Computed values

Compound	Symmetry	System	experiment	Functional	Remark	Result
Y4Bi3	I-43d	Cd substituting for Bi, 1 in 12	-	DFT (r2SCAN)	-	lattice parameter along the a axis 9.373 angstrom; ⟨d⟩ from the doped site to its 8 NNs 3.196 angstrom; relative change in volume per atom -0.126 %
BaBiO3	P-1	Pb substituting for Bi (site 2 of 2), 1 in 6	-	DFT (PBEsol)	-	lattice parameter along the a axis 6.109 angstrom; unit-cell parameter b 6.112 angstrom; lattice parameter c 6.124 angstrom; ⟨d⟩ from the doped site to its 6 NNs 2.187 angstrom; relative change in volume per atom -0.741 %
Mg4YPt2	#136	-	-	DFT (r2SCAN)	-	lattice parameter along the a axis 7.947 angstrom; lattice parameter c 4.444 angstrom
H2V2O5	#12	-	H2V2O5 (C2/m): a = 12.208, b = 2.997, c = 4.84 Å (nanostructure, powder X-ray diffraction, on the paper's own axes)	DFT (r2SCAN)	-	lattice parameter along the a axis 11.99 angstrom; unit-cell parameter b 2.872 angstrom; lattice parameter c 4.860 angstrom; ρ 3.663 g/cm³; average nearest-neighbor distance ⟨dNN⟩ 1.387 angstrom; ∠(a, c) of the conventional cell 94.87 degrees
Bi2AsSe	R-3m	-	-	DFT (r2SCAN)	-	lattice parameter along the a axis 4.127 angstrom; lattice parameter c 22.45 angstrom
Cu3SbTe4	#31	Sn replacing Sb, 1-in-4 replacement	-	DFT (r2SCAN)	-	lattice parameter along the a axis 8.535 angstrom; unit-cell parameter b 7.358 angstrom; lattice parameter c 7.070 angstrom; ⟨d⟩ from the doped site to its 4 NNs 2.800 angstrom; relative change in volume per atom -0.367 %
NbWGeSi3	P4mm	-	-	DFT (r2SCAN)	-	lattice parameter along the a axis 3.261 angstrom; lattice parameter c 8.109 angstrom
BaCuSi2P3	#11	Pb replacing Si, 1-in-8 replacement	-	DFT (r2SCAN)	-	lattice parameter along the a axis 4.660 angstrom; unit-cell parameter b 10.33 angstrom; lattice parameter c 6.967 angstrom; ⟨d⟩ from the doped site to its 4 NNs 2.634 angstrom; relative change in volume per atom 3.792 %
Sr3RhIn3Sn2	#189	-	-	DFT (r2SCAN)	-	lattice parameter along the a axis 7.777 angstrom; lattice parameter c 4.750 angstrom; ρ 6.324 g/cm³; average nearest-neighbor distance ⟨dNN⟩ 3.040 angstrom; min. internuclear distance 2.960 angstrom
LaFeO3	#167	-	LaFeO3 (orthorhombic perovskite, Pbnm setting, Pnma): density = 6.656 g/cm³ (X-ray density)	DFT (PBEsol)	-	lattice parameter along the a axis 5.432 angstrom; lattice parameter c 13.09 angstrom; ρ 7.229 g/cm³; average nearest-neighbor distance ⟨dNN⟩ 2.034 angstrom; min. internuclear distance 1.927 angstrom
HfCrAlC	P-6m2	Zn substituting for Al (next to 6 Al and 6 Cr), 1 in 8	-	DFT (r2SCAN)	-	lattice parameter along the a axis 3.109 angstrom; lattice parameter c 13.60 angstrom; ⟨d⟩ from the doped site to its 12 NNs 2.953 angstrom; relative change in volume per atom 0.226 %
Bi2Si3O9	#176	Sb replacing Bi, 1-in-4 replacement	-	hybrid DFT (HSE06)	-	lattice parameter along the a axis 6.882 angstrom; lattice parameter c 9.539 angstrom; ⟨d⟩ from the doped site to its 3 NNs 2.007 angstrom; relative change in volume per atom -0.208 %
3R-GaSe	-	Mg replacing Se (site 1 of 2), 1-in-14 replacement	-	r2SCAN+D3(BJ)	-	lattice parameter along the a axis 3.752 angstrom; lattice parameter c 23.41 angstrom; ⟨d⟩ from the doped site to its 3 NNs 2.865 angstrom; relative change in volume per atom -3.032 %
Sn2ZnO3	#31	-	-	r2SCAN+D3(BJ)	-	lattice parameter along the a axis 3.312 angstrom; unit-cell parameter b 4.701 angstrom; lattice parameter c 14.09 angstrom; ρ 5.312 g/cm³; average nearest-neighbor distance ⟨dNN⟩ 1.990 angstrom; mean interlayer d-spacing 4.701 angstrom
As2S3	#62	Ge replacing As (5-fold site), 6.25% Ge-doped	-	r2SCAN+D3(BJ)	doubtful: the cells may differ in a second way, such as a distortion that only some of them made, so their differences needn't come from the stated change	lattice parameter along the a axis 11.22 angstrom; unit-cell parameter b 3.517 angstrom; lattice parameter c 11.18 angstrom; relative change in volume per atom 0.831 %
Ca2AuO2Br	#166	-	-	hybrid DFT (HSE06)	-	lattice parameter along the a axis 3.800 angstrom; lattice parameter c 28.78 angstrom; ρ 5.384 g/cm³; average nearest-neighbor distance ⟨dNN⟩ 2.281 angstrom; min. internuclear distance 2.010 angstrom